compound; space group; system; functional; result; experiment
Ce3Co3As4; I-43d; -; GGA-PBE; formation enthalpy -0.84 eV per atom; -
Cu₃MoI₃Cl₃; R-3; -; r²SCAN+rVV10; formation enthalpy -0.48 eV per atom; -
FeNbBr₆; C2; -; r²SCAN+U; calculated lowest direct bandgap 0.59 eV; -
Ba₂Cd₂I; P-6m2; -; r²SCAN; volume per atom 40.2 Å³/atom; -
LiRuIn₂; Fm-3m; compare: mixture; GGA-PBEsol; "GGA-PBEsol atomic volume 16.58 Å³/atom; E_f (PBEsol) -0.162 eV per atom"; volume 16.69 Å³/atom (diffraction)
Na₂In₃; P4₁32; -; r²SCAN; "mass per unit volume 4.48 g/cm3; E_coh per atom 2.02 eV per atom; DOS(E_F) 0.28 per eV per atom"; -
CsSrCrUO₆; F-43m; -; r²SCAN; "maximum local magnetic moment 2.41 Bohr magnetons; magnetisation μ_0M 0.00 T; E(lowest non-FM order) − E(FM) -6 meV per magnetic atom"; -
K₂AgCuCl₆; P2₁/c; -; r²SCAN+rVV10; "mass per unit volume 3.24 g/cm3; E_hull (compound itself excluded from the hull) 4 meV/atom; E_coh per atom 3.07 eV per atom; DOS(E_F) 0.19 per eV per atom"; -
MgMnTe₂; P-4m2; -; r²SCAN+rVV10; "mass per unit volume 4.32 g/cm3; E_hull (compound itself excluded from the hull) 13 meV/atom; E_coh per atom 3.35 eV per atom"; -
Ag₂YTe₂I; R3m; -; r²SCAN; formation enthalpy -0.82 eV per atom; -
ScZrTi2N5; Cm; -; GGA-PBEsol; volume per atom 11.4 Å³/atom; -
SrFeSiO₄; Cc; -; r²SCAN+U; volume per atom 14.2 Å³/atom; -
GdIrPt; Imma; -; r²SCAN; "shear elastic modulus 83 GPa; Young's modulus E 219 GPa"; -
MgAl2Ge2; P-3m1; -; GGA-PBE; incompressibility 58 GPa; -
CsNa₅O₃; P4/nmm; -; GGA-PBE; magnetization M 0.00 μB/atom; -
ZnBe₄S₅; I-4; -; r²SCAN; volume per atom 15.3 Å³/atom; -
Co2SnSe3S; Cm; -; r²SCAN; "largest altermagnetic band splitting 0.14 eV; average altermagnetic spin splitting 0.037 eV; energy of the lowest non-altermagnetic order relative to the lowest altermagnetic order 16.7 meV per magnetic atom"; -
EuIrGaSn; C2/m; -; DFT-LDA; formation enthalpy -0.66 eV per atom; -
V₄Ru₃Ge; Im-3m; treated as non-magnetic; r²SCAN; formation enthalpy -0.15 eV per atom; -
YbMnGe; Pnma; -; r²SCAN; formation enthalpy -0.63 eV per atom; -
SbBr4Cl; P-1; -; HSE; calculated lowest direct bandgap 1.84 eV; -
Pb₂SiO₃(TeO₃); Pmc2₁; -; r²SCAN; calculated band gap 3.34 eV; -
Ta₃CoB₆; Pmmn; -; GGA-PBE; "mass per unit volume 11.77 g/cm3; E_coh per atom 7.35 eV per atom; DOS(E_F) 0.25 per eV per atom"; -
LiAg₂IrF₆; R-3; gap: HSE06, wavelength: 589, thickness: 500; r²SCAN with independent particles and HSE06's gap, at 589 nm; "sub-direct-gap refractive index n(589 nm) 1.77; Δn at 589 nm (for hν < direct E_g) 0.009"; -
MnCrF4; I4/mcm; -; r²SCAN; volume per atom 11.7 Å³/atom; -
Tl₂AgFeF₆; P4/m; -; r²SCAN+U; magnetization M 0.00 μB/atom; -
Tm₂Rh₃Cu; R-3m; -; r²SCAN; formation enthalpy -0.72 eV per atom; -
Na4TaO4Cl; P-1; -; GGA-PBE; magnetization M 0.00 μB/atom; -
Fe₃NiSi₄; R3; -; r²SCAN; "maximum local magnetic moment 0.76 Bohr magnetons; magnetisation μ_0M 0.29 T; spin polarization ratio at the Fermi energy (absolute value) 51 %; E(lowest non-FM order) − E(FM) 20 meV per magnetic atom"; -
Cs2Zn3N2S; P21/m; -; r²SCAN; "mass per unit volume 4.07 g/cm3; E_hull (compound itself excluded from the hull) 65 meV/atom; E_coh per atom 2.71 eV per atom"; -
Rb₂VI₂Br₄; Fmmm; -; r²SCAN+rVV10; "mass per unit volume 4.35 g/cm3; E_hull (compound itself excluded from the hull) 53 meV/atom; E_coh per atom 3.04 eV per atom"; -
LiAl₂RuO₆; R3; -; r²SCAN; formation enthalpy -2.33 eV per atom; -